Calculated properties

When the zircon-type calcium chromate (110) surface (5.2 Å film) is calculated with B3LYP (remark: doubtful), the VBM depth below vacuum is 8.74 eV.
We ran DFT (PBEsol) on the (11-20) surface of wurtzite CdSe in P63mc (4.3 Å film) and found that its VBM depth below vacuum is 5.89 eV. Experimentally, CdSe (P63mc) has an ionisation energy of 6.6 eV (photoemission threshold).
We ran PBE+D3(BJ) on a Te atom occupying a Br lattice site (Te_Br) in IrRuBr6 in P-31m (1 in 18) and found that its density of states within about 0.4 eV of the Fermi energy is 0.470 states/eV per atom.
When a neutral As vacancy (V_As) (site 5 of 6) in AlGa7As8 in Pm (32-atom cell, from the pure elements) is calculated with r2SCAN meta-GGA, the energy of formation is 3.72 eV.
We ran DFT (PBEsol) on the (10-10) surface of CrFeSb2 in P-3m1 (10.2 Å film) and found that its calculated band gap is 0.00 eV.
We ran rigid-ion Morse (force field) on Zr2SrBaO6 in I-42m and found that its V/N is 14.5 Å³ per atom.
We ran DFT (PBEsol) on the (100) surface of InGaN2 in Pmn21 (5.0 Å film) and found that its ⟨dNN⟩ is 1.937 Å, its film thickness (nucleus to nucleus) is 3.604 Å and its smallest interatomic separation is 1.844 Å.
We ran PBE+D3(BJ) on an ultrathin sheet of Bi4SeTe5 in Pm (1 layer) and found that its cleavage energy Ecl is 0.44 J m⁻².